Computed values

- copper gallium disulfide (CuGaS2) in P3m1, trigonal: DFT (r2SCAN) electronic DOS in a window of about ±0.2 eV centered on the Fermi energy 0.063 states/eV per atom
- ilmenite FeTiO3 in R-3, rhombohedral: DFT-PBEsol electronic DOS in a window of about ±0.2 eV centered on the Fermi energy 0.385 states/eV per atom, spin polarization ratio near the Fermi energy -100 %, maximum atom-resolved spin moment 3.350 Bohr magnetons; vs lab value: ordered moment = 4 μB (ilmenite, for Fe)
- Ni2Pt3Fe5 in P4/mmm, tetragonal, uniaxial strain ε = +0.75% along [100]: DFT-PBE electronic DOS in a window of about ±0.2 eV centered on the Fermi energy 0.690 states/eV per atom, spin polarization ratio near the Fermi energy -51.63 %, maximum atom-resolved spin moment 2.912 Bohr magnetons
- L21 Co2FeGe, under an applied pressure of 5 GPa: DFT-PBE (remark: doubtful) electronic DOS in a window of about ±0.2 eV centered on the Fermi energy 0.792 states/eV per atom, spin polarization ratio near the Fermi energy -52.06 %
- cubic VSrO3 in Pm-3m, cubic, under an applied pressure of 12 GPa: DFT-PBE electronic DOS in a window of about ±0.2 eV centered on the Fermi energy 0.310 states/eV per atom, spin polarization ratio near the Fermi energy 14.29 %
- RuPtPdNi in Pmmm: AM05 electronic DOS in a window of about ±0.2 eV centered on the Fermi energy 1.498 states/eV per atom, mean Fermi velocity ⟨v_F⟩ 2.859 10⁵ m/s
- Pb3GeSn2 in Imm2, orthorhombic, (010) plane strained biaxially by +1.5%: DFT (r2SCAN) electronic DOS in a window of about ±0.2 eV centered on the Fermi energy 0.175 states/eV per atom, total energy per atom referenced to zero strain 3.189 meV per atom, direction-averaged in-plane stress σ_ip (positive for tension) 1.046 GPa
- RuNb2ZrSi4 in Pm, monoclinic: DFT-PBEsol electronic DOS in a window of about ±0.2 eV centered on the Fermi energy 0.593 states/eV per atom
- MoNb in Pm-3m, cubic: DFT-PBE electronic DOS in a window of about ±0.2 eV centered on the Fermi energy 0.581 states/eV per atom
- Bh-ordered PtCo: LAK electronic DOS in a window of about ±0.2 eV centered on the Fermi energy 0.797 states/eV per atom, mean Fermi velocity ⟨v_F⟩ 4.430 10⁵ m/s, spin polarization ratio near the Fermi energy -67.14 %, maximum atom-resolved spin moment 2.152 Bohr magnetons; vs lab value: PtCo (P4/mmm): ordered moment = 1.7 μB (for Co, on a powder)
- PdTa2S2Se4 in C2/m: PBE+D3(BJ) electronic DOS in a window of about ±0.2 eV centered on the Fermi energy 0.193 states/eV per atom
- MnP-type iridium monosilicide in Pnma, orthorhombic: DFT (LDA) electronic DOS in a window of about ±0.2 eV centered on the Fermi energy 0.394 states/eV per atom
- Fe2O3 in R-3c, -3% biaxial strain in the (0001) plane: DFT (LDA) electronic DOS in a window of about ±0.2 eV centered on the Fermi energy 0.775 states/eV per atom, spin polarization ratio near the Fermi energy -96.64 %, maximum atom-resolved spin moment 0.908 Bohr magnetons; vs lab value: unstrained Fe2O3 (α, R-3c): ordered moment = 4.9 μB (for Fe)
- bct elemental tin in I4/mmm, tetragonal, relaxed from Immm: WC electronic DOS in a window of about ±0.2 eV centered on the Fermi energy 0.563 states/eV per atom, mean Fermi velocity ⟨v_F⟩ 14.54 10⁵ m/s
- Li4SnSiAs4 in Amm2: PBE+D3(BJ) electronic DOS in a window of about ±0.2 eV centered on the Fermi energy 0.259 states/eV per atom
- beta-WB in Cmcm: rev-vdW-DF2 electronic DOS in a window of about ±0.2 eV centered on the Fermi energy 0.401 states/eV per atom, mean Fermi velocity ⟨v_F⟩ 6.672 10⁵ m/s